Computed values

Q: What does r2SCAN give for ε-NbN?
A: The elongation of the equilibrium shape is 1.49, the flatness of the equilibrium shape is 1, the share of the equilibrium shape on its main form of face is 35 %, the mean surface energy of the equilibrium shape is 1.62 J/m², the formation energy of a 5 nm particle is -0.950 eV per atom and the sphericity of the equilibrium shape is 0.93.

Q: What does r2SCAN give for hexagonal In2TeSe (space group P-6m2, no. 187)?
A: The binding energy of a hydrogen-like donor is 16.8 meV, the orbital radius of a hydrogen-like donor is 42.7 Å and the static permittivity that screens a point charge is 9.9.

Task: estimate the r2SCAN result for monoclinic Zr3NiGe3 (10-1) (space group C2/m, no. 12) (without spin polarization).
Answer: work function 3.63 eV

Task: estimate the r2SCAN+rVV10 result for CuGeAsS (space group R3m).
Answer: density 5.10 g/cm³, energy above competing phases -18 meV/atom, cohesive energy 3.84 eV/atom and states at Fermi level 0.03 per eV per atom

Task: estimate the PBEsol result for La23HgAl72 (space group P-6m2).
Answer: density 4.28 g/cm³, energy above competing phases 27 meV/atom and states at Fermi level 0.40 per eV per atom

Task: estimate the r2SCAN+rVV10 result for trigonal Sc6Se2S (space group P-31m, no. 162).
Answer: volume 21.8 Å³/atom

Task: estimate the r2SCAN result for the (100) surface of CuSe2 (space group Pa-3).
Answer: adsorption energy of whole H2O in r2SCAN -0.33 eV

Q: What does r2SCAN give for N_{i} in B20 NiSi?
A: The binding energy of one added N atom is -1.30 eV, the volume that one added N atom takes up is 12.9 Å³ and the change of the cell's net moment with one N atom added is 0.00 μB.

Task: estimate the r2SCAN result for rhombohedral Ti8BC3 (space group R-3m, no. 166) (without spin polarization).
Answer: density 4.43 g/cm³, cohesive energy 6.18 eV/atom and states at Fermi level 0.493 per eV per atom

Task: estimate the r2SCAN+rVV10 result for orthorhombic SrGaAsO (space group Cmcm, no. 63).
Answer: density 5.40 g/cm³, energy above competing phases 167 meV/atom and cohesive energy 4.38 eV/atom

Task: estimate the DD-RSH-CAM, as a correction to r2SCAN+rVV10 result for cubic AgPF6 (100) (space group Fm-3m, no. 225) (remark: about 0.5 eV less on a face of like energy; the crystal distorts in a learned potential).
Answer: ionisation energy by DD-RSH-CAM 11.92 eV and electron affinity by DD-RSH-CAM 1.48 eV

Task: estimate the RPBE result for orthorhombic Mo2Ir2PtB5 (010) (space group Imm2, no. 44) (remark: on the Ir side of (010), next to Ir and Mo).
Answer: barrier to splitting adsorbed N2 in RPBE 2.18 eV, barrier to splitting gaseous N2 in RPBE 1.52 eV, energy of N2's fragments side by side in RPBE 0.52 eV and transition-state energy for splitting N2 in RPBE 1.522 eV

Q: What does r2SCAN give for monoclinic LaAu2In3 (space group C2/m, no. 12)?
A: The net magnetic moment is 0.00 μB/atom.

Task: estimate the r2SCAN+rVV10 result for the (101) surface of tetragonal Ba6Al2O8(O2) (space group I4/m, no. 87).
Answer: ionization energy 3.98 eV

Q: What does r2SCAN give for orthorhombic V16Se15S (space group Fmm2, no. 42)?
A: The bulk modulus is 86 GPa.

Q: What does r2SCAN+U+rVV10 give for tetragonal Bi2MgO6 (space group P4_2/mnm, no. 136)?
A: The bulk modulus is 147 GPa.

Task: estimate the r2SCAN+rVV10 result for hexagonal Ni2HfSb (space group P6_3/mmc, no. 194).
Answer: formation energy -0.56 eV/atom

Q: What does r2SCAN give for rhombohedral Zn2In2O5 (space group R3m, no. 160)?
A: The volume is 12.9 Å³/atom.

Task: estimate the r2SCAN+rVV10 result for Sr3GaP3 (space group Cmce).
Answer: bulk modulus 53 GPa

Q: What does r2SCAN give for neutral v_{N} in rhombohedral LuHfN2 (space group R-3m, no. 166) (at the N-rich extreme)?
A: The formation energy is 4.52 eV.

Q: What does r2SCAN give for triclinic Ga7SbSi8O28 (space group P1, no. 1)?
A: The density is 4.30 g/cm³, the energy above competing phases is 59 meV/atom and the cohesive energy is 5.66 eV/atom.

Q: What does r2SCAN+rVV10 give for tetragonal CrAu4 (space group I4/m, no. 87)?
A: The largest atomic moment is 3.74 μB, the magnetisation is 0.00 T, the size of the spin polarisation at Fermi level is 0.00 % and the lead of parallel spins over the best other order is -99 meV per magnetic atom.
As measured, it has an ordered moment of 3.2 μB (Au4X structure, for Cr, literature magnetic measurement).

Task: estimate the a hydrogen-like model (on r2SCAN+rVV10's band mass) result for Zn_{i} in tetragonal CuCd2GaSe4 (space group I-42m, no. 121) (remark: a hydrogen-like estimate).
Answer: defect's donor level, below the conduction-band bottom 0.01 eV and defect's deepest level, from the nearer band edge 0.04 eV

Q: What does r2SCAN give for neutral v_{La} in tetragonal La2ReO5 (space group I4/m, no. 87) (at the La-rich extreme)?
A: The formation energy is 10.53 eV.